Calculated properties

| formula | space group | case | functional | remark | result | expt. |
|---|---|---|---|---|---|---|
| Mg2SnBr6 | - | atomically thin sheet | GLLB-SC | - | calculated bandgap 4.68 eV | - |
| tetragonal Pd3PtNiSi5 | P4mm, no. 99 | - | r2SCAN | - | density of states within about 0.2 eV of the Fermi energy 0.343 states/eV per atom | - |
| Cr3Si-type Mo3Al | - | - | PBE | - | a-axis lattice constant 4.968 Å; ρ 8.527 g cm⁻³; mean nearest-neighbour distance 2.557 Å | a = 4.95 Å (A15), density = 8.619 g/cm³ (X-ray) |
| hexagonal LuRu3B2 | P6/mmm, no. 191 | biaxial ε∥ = -1.5%, (0001) plane | PBEsol | - | atomic volume 12.4 Å³ per atom | unstrained LuRu3B2 (P6/mmm): volume = 12.88 Å³/atom (diffraction) |
| rhombohedral ordered ZnS0.5Te0.5 | R3m, no. 160 | biaxial ε∥ = +0.8%, (0001) plane | GLLB-SC | - | mh* (harmonic average over directions) 0.253 m_e | - |
| In2SbBi | P4mm | - | LDA | - | atomic volume 28.1 Å³ per atom | - |
| wurtzite CuCl | P63mc | +0.8% uniaxial strain along [1-100] | RPBE | - | mh* (harmonic average over directions) 1.074 m_e; energy relative to the unstrained structure 0.080 meV/atom; uniaxial tensile stress (negative in compression) 0.233 GPa | unstrained CuCl (F-43m): hole mass = 2 m_e (from emission band temperature shift, exciton-electron collision emission) |
| tetragonal Ge5Sn | I-4m2, no. 119 | [001] axis strained uniaxially by +0.75% | LDA | - | atomic volume 24.5 Å³ per atom | - |
| RbKAs2F12 | P-1 | -0.8% biaxial strain in the (001) plane | HSE06@PBE | - | calculated smallest direct gap 7.799 eV | - |
| baddeleyite titanium dioxide | - | biaxial ε∥ = +1%, (100) plane | PBEsol | - | energy relative to the unstrained structure 2.286 meV/atom; mean in-plane stress σ∥ (positive = tensile) 4.125 GPa | - |
| hexagonal ordered Pd2Ge0.5Si0.5 | P-6m2, no. 187 | - | LDA | - | density of states within about 0.2 eV of the Fermi energy 0.478 states/eV per atom | - |
| B2 HfRu | - | - | revPBE | - | density of states within about 0.2 eV of the Fermi energy 0.226 states/eV per atom; ⟨vF⟩ 7.278 10⁵ m/s | - |
| cubic Sr2TiPbO6 | Fm-3m, no. 225 | - | MACE-MPA-0 (machine-learned potential) | - | atomic volume 13.9 Å³ per atom | - |
| cubic calcium fluoride | - | uniaxial ε_[001] = +1%, ε⊥ = 0 | TASK | - | calculated smallest direct gap 10.19 eV | unstrained CaF2 (fluorite, Fm-3m): smallest direct gap = 11.7 eV (single crystal, Γ15-Γ1 interband transition, above exciton peak, reflection spectra) |
| rhombohedral Hg2PCl | R3m, no. 160 | - | r2SCAN | - | calculated bandgap 0.00 eV | - |
| PtCuAl3 | P3m1 | - | PBE | - | bulk elastic modulus 124 GPa | - |
| rhombohedral ordered InSb0.8As0.2 | R3m, no. 160 | [0001] axis strained uniaxially by -1.5% | PET-OMat-S (machine-learned potential) | - | atomic volume 34.9 Å³ per atom | - |
| rhombohedral Sc4IrCuZn2 | R-3m, no. 166 | - | PET-MAD-S 1.6 (machine-learned potential) | - | isotropic shear modulus μ (Hill approximation) 45.67 GPa; Hill-averaged Young's modulus 117.2 GPa; elastic stiffness constant C11 155.2 GPa; elastic stiffness constant C12 59.43 GPa; elastic stiffness constant C13 53.59 GPa; elastic stiffness constant C33 168.1 GPa | - |
| tetragonal Sr3NbTi2O9 | P4/mmm, no. 123 | -4.5% biaxial strain in (001), no Poisson relaxation | PBE | doubtful | density of states within about 0.4 eV of the Fermi energy 0.164 states/eV per atom | - |
| ZnO | F-43m | - | PBE | - | atomic volume 12.3 Å³ per atom | ZnO (P63mc): volume = 11.90 Å³/atom (298 K, diffraction) |
| wurtzite AlSb | P63mc | +0.75% biaxial strain in the (0001) plane | MS2 | - | calculated bandgap 1.34 eV | unstrained AlSb (F-43m): band gap = 1.63 eV (300 K, bulk) |
| orthorhombic ordered Si0.5Ge0.5 | Pmma, no. 51 | biaxial ε∥ = -1.2%, (100) plane | PW91 | - | energy relative to the unstrained structure 3.538 meV/atom; mean in-plane stress σ∥ (positive = tensile) -2.164 GPa | - |
| tetragonal LaLuAl2O6 | P4/mmm, no. 123 | at 6 GPa | PBE | - | a-axis lattice constant 5.254 Å; unit-cell parameter c 3.697 Å; ρ 7.547 g cm⁻³; mean nearest-neighbour distance 2.004 Å; d_min(La–first shell) 2.627 Å; longest La–X distance (X = first-shell neighbor) 2.656 Å | - |
| CrSb2 | Pnnm | - | LDA | - | density of states within about 0.2 eV of the Fermi energy 0.588 states/eV per atom; spin polarization near the Fermi level -92.65 %; highest spin moment of any atom 1.960 μB | ordered moment = 1.94 μB (for Cr, by neutron diffraction) |